Calculated properties

Experiment gives unstrained NbO2 (I41/a) a density of 5.9 g/cm³ (X-ray). NbO2 (space group Pbca) (-1% biaxial strain in the (001) plane) was studied in GGA-PBE, where its unit-cell edge length a equals 4.962 Å, its b-axis lattice constant equals 5.263 Å, its c lattice constant equals 9.946 Å, its crystal density equals 6.387 g/cm³, its average nearest-neighbor distance equals 2.053 Å and its shortest O–neighbor distance in the first coordination shell equals 2.025 Å.
Measurements on MgSiO3 (Pbca) find a formation enthalpy of -1546 kJ/mol, or -3.2037 eV/atom (298 K). MgSiO3 (space group R3c) was studied in GGA-PBE, where its ΔE_f equals -2.6 eV/atom.
Within GGA-PBEsol, BaGa2B2 (space group I4/mmm) (remark: doubtful: it includes the strain energy of another functional's geometry) is found to have a ΔE_f of 0.2 eV/atom.
monoclinic zinc tin trioxide (ZnSnO3) (space group C2/m) (+0.75% shear strain between [100] and [010]) was studied in GGA-PBE, where its strain-induced change in total energy equals 0.143 meV per atom and its shearing stress (τ) equals 0.479 GPa.
In the lab, unstrained AlSb (F-43m) shows a smallest direct gap of 2.21 eV (298 K). Within GW (G0W0 from PBE), wurtzite AlSb (space group P63mc) (+4.5% shear strain between [11-20] and [0001]) is found to have a calculated E_g^dir of 1.352 eV.
Experimentally, MoSO6 (C2/c) has a volume of 14.02 Å³/atom (diffraction). Within DFT-LDA, MoSO6 (space group Pmn21) is found to have a mean atomic volume of 13 Å^3/atom.
monoclinic CoAg2Cu (space group P2/m) (+1.6% biaxial strain in the (010) plane, other dimensions held) was studied in optB88-vdW, where its magnetization M equals 0.4 Bohr magnetons per atom.
Within MACE-MPA-0 (machine-learned potential), tetragonal AlCd2 (space group I4/mmm) (on the lattice of AlAu2) is found to have a frequency of the lowest Γ-point optical mode (negative values denote imaginary frequencies) of 149.0 cm⁻¹.
AuSbS2 (space group C2/m) was studied in DFT-LDA (remark: doubtful), where its Fermi velocity averaged over the Fermi surface equals 8.153 10⁵ m/s.
Within r²SCAN, Co4GeSi3 (space group R3) (+0.75% biaxial strain in the (0001) plane) is found to have a unit-cell edge length a of 6.301 Å, a c lattice constant of 7.671 Å, a crystal density of 7.416 g/cm³, an average nearest-neighbor distance of 2.310 Å, a shortest Ge–neighbor distance in the first coordination shell of 2.334 Å and a first-shell Ge bond distance (max.) of 2.772 Å.
Within r²SCAN+D3(BJ), monoclinic W2SSe2Te (space group Cm) (+1.2% shear strain between [001] and [010]) is found to have a calculated band gap of 1.0 eV.
monoclinic Ta3Nb3CN5 (space group Cm) (+0.8% biaxial strain in the (001) plane) was studied in GGA-PBEsol, where its calculated band gap equals 0.0 eV.
When unstrained HfSiO4 (hafnon, zircon type, I41/amd) is measured, the density is 7 g/cm³. Within GGA-PBE, cubic hafnium(IV) silicate (HfSiO4) (space group F-43m) (+2% biaxial strain in the (111) plane) is found to have a unit-cell edge length a of 8.290 Å, a crystal density of 3.159 g/cm³, an average nearest-neighbor distance of 1.689 Å, a shortest O–neighbor distance in the first coordination shell of 1.639 Å, a first-shell O bond distance (max.) of 1.644 Å and an ε_zz (z normal to the (111) plane) of -2.404 %.
Within GGA-PBE, tetragonal Y2ScInN4 (space group I-4m2) (+4.5% biaxial strain in the (001) plane) is found to have a mean atomic volume of 14 Å^3/atom.
Within GGA-PBE, HfTiN2 (space group P4/mmm) (-1.6% uniaxial strain along [110]) is found to have a mean atomic volume of 11 Å^3/atom.
Within GGA-PBE, rhombohedral Li6SbBi (space group R-3m) (+0.5% biaxial strain in the (0001) plane) is found to have a m_e* of 0.33 m_e.
Ca4PI5 (space group I4/mmm) was studied in PET-OMAD-S+D3(BJ) (machine-learned potential), where its mean atomic volume equals 36 Å^3/atom.
monoclinic Ta4NbMo3C4 (space group Pm) was studied in MACE-MPA-0 (machine-learned potential) (remark: without LO-TO splitting), where its highest phonon wavenumber at q = 0 (without LO–TO splitting) equals 569 cm⁻¹.
Within r²SCAN, rhombohedral CrWN2 (space group R-3m) (remark: not the ground state) is found to have a calculated band gap of 0.0 eV.
Within r²SCAN, tetragonal CoPtAl2 (space group P4/mmm) (+2% biaxial strain in the (001) plane, other dimensions held) is found to have a density of states within about 0.2 eV of the Fermi energy of 0.290 states/eV per atom, a Fermi velocity averaged over the Fermi surface of 7.886 10⁵ m/s, a degree of spin polarisation around E_F of 18.55 % and a largest local magnetic moment (spin contribution) of 1.062 Bohr magnetons.
Within GGA-PBE, orthorhombic WMoSi4 (space group Cmmm) (-3% biaxial strain in the (100) plane) is found to have a density of states within about 0.2 eV of the Fermi energy of 0.074 states/eV per atom.
Within DFT-LDA, tetragonal SnAs2Te4 (space group I-4m2) (on the lattice of SnSb2Te4) is found to have a density of states within about 0.2 eV of the Fermi energy of 0.764 states/eV per atom.
Within vdW-DF-cx, cubic Li2PtGa (space group F-43m) is found to have a calculated band gap of 0.0 eV.
Within r²SCAN+rVV10, tetragonal Ta3Si5 (space group P4/mmm) (at 5 GPa) is found to have a density of states within about 0.2 eV of the Fermi energy of 0.721 states/eV per atom.